Calculated properties

compound, symmetry, system, theory, remark, result, observed
AuCuSn₂, P312, -, r2SCAN meta-GGA, -, "near-Fermi-level density of states (DOS, window half-width ≈ 0.4 eV) 0.334 states/eV per atom", -
fluorite-type CoSi2, Fm-3m, -, BLYP, -, "near-Fermi-level density of states (DOS, window half-width ≈ 0.4 eV) 0.347 states/eV per atom", -
HfZrS₄, P2/m, "ultrathin sheet, 3 layers", r²SCAN+D3(BJ)-ATM, -, cleavage energy 0.27 J m⁻², -
In2Te3, R-3m, "sheet, 2 layers", PBE+D4, -, theoretical VBM–CBM gap 0.00 eV, "bulk In2Te3 (F-43m): band gap = 1.04 eV (298 K, indirect)"
Pd, Fd3̄m, "(001) face, 6.6 Å film", r2SCAN meta-GGA, -, mean NN distance 2.619 angstrom; z_max − z_min of the slab's atomic positions 5.415 angstrom; minimum nearest-neighbour distance 2.470 angstrom, -
MgZn5O6, Cm, "Al substituting for Zn (site 1 of 5), 1 in 15", r2SCAN meta-GGA, -, a-axis lattice constant 11.82 angstrom; cell parameter along the b axis 3.243 angstrom; lattice parameter c 7.643 angstrom; ⟨d⟩ from the doped site to its 4 NNs 1.794 angstrom; per-atom volume change ΔV/V_0 0.015 %, -
Sb2SeTe2, R3m, "sheet, 3 layers", HSEsol, -, theoretical minimum direct band gap 0.238 eV, "bulk Sb2SeTe2 (alloy, R-3m): band gap = 0.42 eV (98 K, FTIR)"
MnZnS₂, P3m1, "(112̄0) face, 5.8 Å film", GGA-PBEsol, not the ground state, net spin moment 1.25 μB per atom, -
SnPb₃O₄, I4mm, "ultrathin sheet, 1 layer", rVV10, doubtful, electron affinity (EA) 2.15 eV, -
Ca4SiIBr3, P-43m, -, HSE06 hybrid DFT, doubtful: it includes the strain energy of another functional's geometry, ΔH_mix relative to Ca₄SiBr₄ (P4̄3m) and Ca₄SiI₄ (P4̄3m) 34.38 meV per atom, -
MnCu, R-3m, "(11-20) surface, 9.0 Å film", GGA-PBE, not the ground state, net spin moment 1.82 μB per atom, -
GaAlN₂, -, "thin (110)-oriented layer, about 10 Å thick ({100} on the underlying cubic axes), with Y for the outermost Al", GGA-PBEsol, -, electron affinity (EA) 4.36 eV, -
FeB-type YNi, -, "(010) face, 6.1 Å film", GGA-PBEsol, -, electron work function 3.55 eV, -
bcc Fe, Im3̄m, "(001) face, 10.1 Å film", GGA-PBE, -, net spin moment 2.43 μB per atom, -
V₂Mo₈Ge₃Si₃, C2, "neutral vacant Mo site (Va_Mo) (13-fold site), 32-atom cell, from the pure elements", DFT-LDA, doubtful: it includes the strain energy of another functional's geometry, E_form 1.99 eV, -
CuP₂, P2₁/c, "(001) face, 13.9 Å film", GGA-PBE, -, specific surface energy 1.13 J m⁻², -
zinc-blende ZnS, F-43m, "In substituting for Zn, 1 in 16", PBE+D3(BJ), -, total spin moment m_s of the cell 0.926 μ_B; maximum site-projected spin moment 0.428 μ_B, -
rocksalt NbC, Fm3̄m, -, DFT-LDA, -, DOS(E_F) 0.374 states/eV per atom; Fermi velocity averaged over the Fermi surface 7.958 10⁵ m/s, -
AlGa3As4, Cm, -, optB88-vdW, doubtful: it includes the strain energy of another functional's geometry, heat of formation -0.37 eV per atom, -
Zr, -, "(0001) film, about 13 Å thick", GGA-PBEsol, -, electron work function 4.31 eV, -
Ga₂TeSe, P6₃mc, "ultrathin sheet, 4 layers", revTPSS, -, m_h* (harmonic average over directions) 2.319 mₑ, -
HfZrSi₂, Pmc2₁, "(010) face, 15.7 Å film", r2SCAN meta-GGA, doubtful: it includes the strain energy of another functional's geometry, specific surface energy 2.40 J m⁻², -
w-BN, P63mc, "(11-20) surface, 3.8 Å film", PET-OMat-S (machine-learned potential), -, specific surface energy 2.52 J m⁻², -
B₃NP₂, Imm2, "(100) face, 4.5 Å film", vdW-DF-cx, -, electron work function 5.66 eV, -
open-framework Si (Si24), -, "neutral monovacancy (Va_Si) (site 3 of 3), 60-atom cell, from the pure elements", Stillinger-Weber (force field), -, E_form 2.98 eV, -
InGaSeTe, P3m1, -, r2SCAN meta-GGA, doubtful: it includes the strain energy of another functional's geometry, heat of formation -0.55 eV per atom, -
rock-salt ZrN, Fm-3m, "(110) surface, 9.7 Å film", GGA-PBE, -, mean NN distance 2.219 angstrom; z_max − z_min of the slab's atomic positions 7.958 angstrom; minimum nearest-neighbour distance 2.179 angstrom, -
NiAgCu₂, P2₁/m, "(010) face, 7.9 Å film", GGA-PBEsol, -, specific surface energy 1.58 J m⁻², -
GePb₂, I4̄m2, -, GGA-PBE, -, a-axis lattice constant 4.651 angstrom; lattice parameter c 20.44 angstrom, -
antifluorite K₂Se, Fm3̄m, -, GGA-PBE, -, bulk elastic modulus 16 GPa, -
t-HfO₂, -, "(100) face, 7.2 Å film", RPBE, -, ionization potential 5.69 eV, -
Hf₄TiN₅, R3̄m, -, DFT-LDA, -, "near-Fermi-level density of states (DOS, window half-width ≈ 0.4 eV) 0.332 states/eV per atom", -